{"formula": "W6PtAl", "sg": "Pm-3", "case": "+1% biaxial strain in the (001) plane", "xc": "revPBE", "mean density of states in a window of roughly ±0.2 eV centred on E_F [states/eV per atom]": 0.445}
{"formula": "1T-PtSe2", "sg": "P-3m1", "case": "-4.5% biaxial strain in the (0001) plane, other dimensions held", "xc": "rev-vdW-DF2", "remark": "without LO-TO splitting", "highest phonon wavenumber at q = 0 (without LO–TO splitting) [1/cm]": 231}
{"formula": "trigonal gold(I) phosphide (Au3P)", "sg": "No. 164", "xc": "PBEsol", "crystallographic density D_x [g/cc]": 14.59, "mean NN distance [Å]": 2.597, "lattice parameter along the a axis [Å]": 4.292, "length of lattice vector c [Å]": 8.870, "mean radius of the first coordination shell around the gold site [Å]": 2.998}
{"formula": "rhombohedral BiIn2GaO6", "sg": "No. 146", "xc": "PBEsol", "remark": "doubtful", "directionally averaged hole effective mass (harmonic mean) [m0]": 1.923}
{"formula": "orthorhombic Y2Ni3P5", "sg": "No. 72", "xc": "PBE", "volume [Å^3/atom]": 15.1}
{"formula": "monoclinic S2SiO6", "sg": "No. 14", "xc": "SevenNet-l3i5 (machine-learned potential)", "bulk modulus B [GPa]": 38}
{"formula": "hexagonal YPbPI2", "sg": "No. 187", "case": "at 6 GPa", "xc": "PET-OMAD-S+D3(BJ) (machine-learned potential)", "volume [Å^3/atom]": 31.1}
{"formula": "Co2GaAl2", "sg": "P3m1", "xc": "MACE-MPA-0 (machine-learned potential)", "stiffness matrix element C44 [GPa]": 64.84}
{"formula": "rhombohedral Mg2TiGeSe6", "sg": "No. 146", "xc": "MACE-MPA-0 (machine-learned potential)", "ΔE_f [eV per atom]": -0.78}
{"formula": "cubic AlCu", "sg": "No. 221", "xc": "PBEsol", "volume [Å^3/atom]": 13.0, "experiment": "AlCu (C2/m): volume = 14.03 Å³/atom (diffraction)"}
{"formula": "Sc2Ni2SnS", "sg": "R3m", "xc": "PET-OMat-S (machine-learned potential)", "volume [Å^3/atom]": 17.6}
{"formula": "PdTiSi2", "sg": "Pmn21", "xc": "r2SCAN", "mean density of states in a window of roughly ±0.2 eV centred on E_F [states/eV per atom]": 0.403}
{"formula": "M-type LuTaO4", "sg": "C2/c", "case": "at 5 GPa", "xc": "HSE06@PBE", "calculated band gap [eV]": 6.05}
{"formula": "L12 Ni3Fe", "sg": "Pm-3m", "xc": "PBE", "net spin moment [μ_B/atom]": 1.18, "experiment": "saturation moment per atom = 1.2 μB (Cu3Au type, ordered, approximate)"}
{"formula": "tetragonal ordered K0.5Na0.5TaO3", "sg": "No. 123", "xc": "PBEsol", "ΔE_f [eV per atom]": -2.71}
{"formula": "orthorhombic Ag3Cu3Sn2", "sg": "No. 38", "case": "+1% uniaxial strain along [010], other dimensions held", "xc": "PBE", "calculated band gap [eV]": 0.00}
{"formula": "GaAlP2", "sg": "P-4m2", "xc": "GFN1-xTB (tight binding)", "volume [Å^3/atom]": 22.0}
{"formula": "monoclinic ordered Ta0.6Nb0.4C", "sg": "No. 12", "case": "+2% uniaxial strain along [010]", "xc": "r2SCAN", "longest C–X distance (X = first-shell neighbor) [Å]": 2.276, "average transverse strain [%]": -0.459}
{"formula": "orthorhombic Ti2NbVO8", "sg": "No. 47", "xc": "LDA", "ΔE_f [eV per atom]": -3.20}
{"formula": "rhombohedral ordered NiGe0.25Si0.75", "sg": "No. 146", "case": "-1.2% uniaxial strain along [1-100]", "xc": "MACE-MPA-0 (machine-learned potential)", "volume [Å^3/atom]": 11.6}
{"formula": "NbZrSi2O8", "sg": "I-4m2", "xc": "PBEsol", "volume [Å^3/atom]": 10.7}
{"formula": "CrB-type HfAl", "sg": "No. 63", "xc": "r2SCAN", "ΔE_f [eV per atom]": -0.45, "experiment": "formation enthalpy = -79.79 kJ/mol (direct synthesis calorimetry)"}
{"formula": "trigonal BaGaGeH", "sg": "No. 156", "xc": "PET-OMat-S (machine-learned potential)", "volume [Å^3/atom]": 21.8}
{"formula": "trigonal ordered Ga0.5In0.5N", "sg": "No. 156", "xc": "PET-OMAD-S (machine-learned potential)", "volume [Å^3/atom]": 13.4}